Simulation summary

B-Ta2O5 in C2/c, #15 by G0W0@r2SCAN => least direct gap by G0W0 from r2SCAN 5.16 eV, excess of the least direct gap over the band gap by G0W0 from r2SCAN 0.16 eV; vs expt.: Ta2O5 (Amm2): band gap = 4.0 eV (powder, diffuse reflectance)
orthorhombic K2NaGaAs2 in Ibam, #72, start: r²SCAN by G0W0@r2SCAN => least direct gap by G0W0 from r2SCAN 1.93 eV, excess of the least direct gap over the band gap by G0W0 from r2SCAN 0.00 eV
triclinic KHSO4 in P1, #1, start: r²SCAN by G0W0@r2SCAN => least direct gap by G0W0 from r2SCAN 9.77 eV, excess of the least direct gap over the band gap by G0W0 from r2SCAN 0.18 eV
rhombohedral BaHf(BO3)2 in R-3c, #167, start: r²SCAN by G0W0@r2SCAN => least direct gap by G0W0 from r2SCAN 7.64 eV, excess of the least direct gap over the band gap by G0W0 from r2SCAN 0.00 eV
cubic BiIrSe in P2_13, #198, start: r²SCAN by G0W0@r2SCAN => least direct gap by G0W0 from r2SCAN 1.55 eV, excess of the least direct gap over the band gap by G0W0 from r2SCAN 0.38 eV
monoclinic K2Ag4Se3 in C2/m, #12, start: r²SCAN by G0W0@r2SCAN => least direct gap by G0W0 from r2SCAN 0.75 eV, excess of the least direct gap over the band gap by G0W0 from r2SCAN 0.00 eV
triclinic IrSi3BAs4 in P1, #1, start: r²SCAN by G0W0@r2SCAN => least direct gap by G0W0 from r2SCAN 2.34 eV, excess of the least direct gap over the band gap by G0W0 from r2SCAN 0.06 eV
delta′-SrSiO3 in P21/c by G0W0@r2SCAN => least direct gap by G0W0 from r2SCAN 7.86 eV, excess of the least direct gap over the band gap by G0W0 from r2SCAN 0.01 eV
vacancy-ordered double perovskite Cs2TeBr6, start: r²SCAN by G0W0@r2SCAN => least direct gap by G0W0 from r2SCAN 3.69 eV, excess of the least direct gap over the band gap by G0W0 from r2SCAN 0.34 eV
monoclinic ThTe3 in P2_1/m, #11, start: r²SCAN by G0W0@r2SCAN => least direct gap by G0W0 from r2SCAN 1.39 eV, excess of the least direct gap over the band gap by G0W0 from r2SCAN 0.12 eV
B1 BaO by G0W0@r2SCAN => least direct gap by G0W0 from r2SCAN 3.84 eV, excess of the least direct gap over the band gap by G0W0 from r2SCAN 0.00 eV; vs expt.: smallest direct gap = 3.98 eV (NaCl type, single crystal, 2 K, direct gap at X point)
tetragonal BaBeF4 in I4_1/a, #88 by G0W0@r2SCAN => least direct gap by G0W0 from r2SCAN 12.23 eV, excess of the least direct gap over the band gap by G0W0 from r2SCAN 0.09 eV